With PBE, we obtain for zinc blende SiGe (-1.5% biaxial strain parallel to (001)) (remark: without LO-TO splitting) an ω_max(Γ) of 408 cm^-1. Experimentally, Si0.5Ge0.5 (diamond-type random alloy, Fd-3m) has a highest zone-centre phonon of 490 cm⁻¹ (film, 300 K, Raman scattering). Calculations on Ca2SSe [P-6m2] with LDA (remark: without LO-TO splitting) yield an ω_max(Γ) of 246 cm^-1. With PET-OMAD-S (machine-learned potential), we obtain for t-hafnium oxide (+0.75% biaxial strain parallel to (001)) (remark: without LO-TO splitting) an ω_max(Γ) of 639 cm^-1. Experimentally, unstrained HfO2 (P21/c) has a highest zone-centre phonon of 773 cm⁻¹ (Raman scattering). Calculations on CsAg3O2 [P-3m1] with PET-MAD-S 1.6 (machine-learned potential) (remark: without LO-TO splitting) yield an ω_max(Γ) of 518 cm^-1. With revPBE, we obtain for VMoN2 [P-3m1, #164] (remark: without LO-TO splitting) an ω_max(Γ) of 605 cm^-1. Calculations on InYAl2N4 [Cm] with PET-OMAD-S (machine-learned potential) (remark: without LO-TO splitting) yield an ω_max(Γ) of 720 cm^-1. Calculations on As2GaN3 [P3m1, #156] with MACE-MPA-0 (machine-learned potential) (remark: without LO-TO splitting) yield an ω_max(Γ) of 610 cm^-1. With LDA, we obtain for LaIn3 [Pm-3m] (remark: without LO-TO splitting) an ω_max(Γ) of 150 cm^-1. Calculations on rock salt indium nitride [Fm-3m, #225] with LDA (remark: without LO-TO splitting) yield an ω_max(Γ) of 295 cm^-1. When InN (F-43m) is measured, the highest zone-centre phonon is 457 cm⁻¹ (film, Raman scattering). Calculations on Al3P2As [P3m1, #156] (-1% uniaxial deformation along [0001]) with PBE (remark: without LO-TO splitting) yield an ω_max(Γ) of 459 cm^-1. With revPBE+D3(BJ), we obtain for Ba2Ag2CS [P-6m2, #187] (remark: without LO-TO splitting) an ω_max(Γ) of 244 cm^-1. Calculations on diindium pentatelluride [I4/m, #87] with PET-OMat-S (machine-learned potential) (remark: without LO-TO splitting) yield an ω_max(Γ) of 179 cm^-1.